Benchmark for YbGa2 (P63/mmc)

Volume: calculated: PBE 20.72 Å³/atom; r2SCAN 20.09 Å³/atom | lab: 20.60 Å³/atom (293 K, diffraction)